Computed values

Task: estimate the CHGNet 0.3.0 (machine-learned potential) result for ordered LiCl0.25I0.75 (Cm) (P = 0.5 GPa).
Answer: volume 29.3 Å³ per atom

Q: What does Stillinger-Weber (force field) give for Zn2SeTe (P3m1)?
A: The volume is 25.6 Å³ per atom.

Task: estimate the PBE+D3(BJ) result for BiSbS2I2 (Pmn21) (+0.5% axial strain in the [100] direction).
Answer: volume 29.4 Å³ per atom

Task: estimate the CHGNet 0.3.0+D3(BJ) (machine-learned potential) result for HgMgSeTe (R3m) (remark: doubtful: it relaxed to a cell whose proportions differ from the given one's by over 8%).
Answer: volume 29.6 Å³ per atom

Q: What does PBE give for NbVO5 (Cm) (+1.5% isotropic strain within the (001) plane)?
A: The volume is 13.6 Å³ per atom.

Task: estimate the optB88-vdW result for ZrTe2 (P-3m1).
Answer: volume 30.8 Å³ per atom

Task: estimate the PET-OMat-S (machine-learned potential) result for FeNiSi4 (P4/mmm).
Answer: volume 13.0 Å³ per atom

Task: estimate the PBE result for ScZrCoGe4 (Cmcm).
Answer: volume 17.3 Å³ per atom

Task: estimate the PBE+D3 result for trigonal tellurium (P3121).
Answer: volume 33.0 Å³ per atom
When Te (P3121) is measured, the volume is 33.77 Å³/atom (diffraction).

Q: What does r2SCAN give for LaYGa2O6 (P4/mmm) (P = 4 GPa)?
A: The volume is 11.1 Å³ per atom.

Task: estimate the PBEsol result for Zr4Co7Ge6 (Im-3m).
Answer: volume 13.9 Å³ per atom

Task: estimate the LDA result for PtIrSi2 (Pmn21) (+2% isotropic strain within the (001) plane).
Answer: volume 14.7 Å³ per atom

Task: estimate the r2SCAN+rVV10 result for PbAl2TiO6 (R32) (P = 6 GPa).
Answer: volume 9.8 Å³ per atom

Task: estimate the SevenNet-l3i5+D3(BJ) (machine-learned potential) result for silver tantalate (R-3c).
Answer: volume 12.3 Å³ per atom
Experimentally, AgTaO3 (R3c) has a volume of 12.10 Å³/atom (diffraction).

Q: What does revPBE give for LaInBi (I41md)?
A: The volume is 34.5 Å³ per atom.

Q: What does LDA give for In4PAs3 (P-43m)?
A: The volume is 27.2 Å³ per atom.

Task: estimate the GFN1-xTB (tight binding) result for SnSi4C2Ge3 (Cm) (+2% axial strain in the [001] direction).
Answer: volume 18.3 Å³ per atom

Task: estimate the PBEsol result for Zr5CN4 (C2/m) (+3% isotropic strain within the (001) plane).
Answer: volume 12.5 Å³ per atom

Task: estimate the GFN1-xTB (tight binding) result for rock-salt PbSe (Fm-3m).
Answer: volume 26.0 Å³ per atom
Experiment gives it a volume of 28.45 Å³/atom (120 K, diffraction).

Q: What does optB88-vdW give for WSSe (P-6m2) (at 1 GPa)?
A: The volume is 19.4 Å³ per atom.

Q: What does PBE give for ordered Ge0.125Si0.875 (Cm)?
A: The volume is 20.8 Å³ per atom.

Task: estimate the PBE result for B2 iron rhodium.
Answer: volume 13.7 Å³ per atom
Experimentally, it has a volume of 13.41 Å³/atom (diffraction).

Q: What does r2SCAN give for ScTaCdAs (Pmmn)?
A: The volume is 20.6 Å³ per atom.

Q: What does PBEsol give for MnRuPtNi5 (Immm)?
A: The volume is 11.8 Å³ per atom.